Task: estimate the r²SCAN result for SrNiSi3 (space group I4mm).
Answer: r2SCAN resistivity of a square wire of width 8 nm at 300 K 29.3 uOhm cm

Q: What does r2SCAN+rVV10 give for TlNi2S3 (space group No. 63)?
A: The E_f is -0.31 eV atom⁻¹.

Q: What does HSE06 give for IrPS (space group Pmn21)?
A: The calculated smallest direct band-gap energy E_g,dir is 2.91 eV.

Task: estimate the r²SCAN result for the WNiB2 (001) surface (space group No. 62) (without spin polarization).
Answer: surface energy 2.50 J m⁻²

Q: What does r2SCAN+rVV10 give for Cr2Se2IBr (space group No. 40)?
A: The cell volume per atom is 24.6 Å³/atom.

Task: estimate the HSE06 result for Be3ZnPo4 (space group No. 160).
Answer: calculated bandgap 1.64 eV

Task: estimate the r²SCAN result for sodium yttrium orthosilicate (NaYSiO4) (space group No. 62).
Answer: volumetric mass density 3.69 g/cm³, formation energy with respect to competing phases -30 meV per atom and E_coh per atom 6.25 eV atom⁻¹

Q: What does DD-RSH-CAM with spin-orbit coupling give for In(SH)S (space group No. 160)?
A: The calculated bandgap is 3.69 eV.

Q: What does r2SCAN+rVV10 give for Li4TiCuP3 (space group No. 44)?
A: The net magnetization is 0.00 μ_B/atom.

Q: What does HSE06 give for zircon-type holmium orthovanadate (remark: 4f levels left out)?
A: The calculated bandgap is 4.48 eV.
As measured, it has a band gap of 3.79 eV (optical absorption).

Q: What does PBEsol give for CaPdCuGe2 (space group No. 119)?
A: The cell volume per atom is 17.7 Å³/atom.

Task: estimate the r2SCAN with independent particles and HSE06's gap result for Zn2Mo3O8 (space group No. 198).
Answer: IPA optical dielectric constant 7.23, spread of the absorption onset energy E_onset between polarisations 0.00 eV, maximum theoretical power conversion efficiency (PCE) of a solar absorber layer 500 nm thick 15.8 % and absorption coefficient at 589 nm 0.00 per μm

Q: What does r²SCAN give for cesium niobate (CsNbO3) (space group No. 12)?
A: The net magnetization is 0.00 μ_B/atom.

Task: estimate the phonons alone in PBEsol, at 300 K result for Tc6RuRh (space group No. 187).
Answer: electron mean free path at 300 K 4.6 nm

Q: What does r2SCAN, of the electrons alone, at long wavelengths give for Bi4Re2O13 (space group No. 2)?
A: The double refraction is 0.086 and the optical refractive index is 2.127.

Q: What does self-consistent phonons (a learned potential corrected by r2SCAN, on DFT's structure as the potential relaxed it when warm) give for ZnSnN2 (space group Pmc21) (temperature: 300)?
A: The static frequency of the softest supercell mode at 300 K from SCPH with an r2SCAN-corrected MLIP is 69 cm⁻¹, the static frequency of the softest cell-doubling mode at 300 K (SCPH, r2SCAN-corrected potential) is 69 cm⁻¹, the static frequency of the lowest-lying zone-centre optic mode at 300 K by SCPH with an interatomic potential corrected to the r2SCAN level is 87 cm⁻¹, the σ^A (300 K, SCPH, r²SCAN-corrected ML potential) is 0.20, the SCPH atomic volume at 300 K using an r2SCAN-corrected potential is 13.55 Å³/atom and the vibrational contribution to the free energy at 300 K by SCPH with an interatomic potential corrected to the r2SCAN level is 37.4 meV per atom.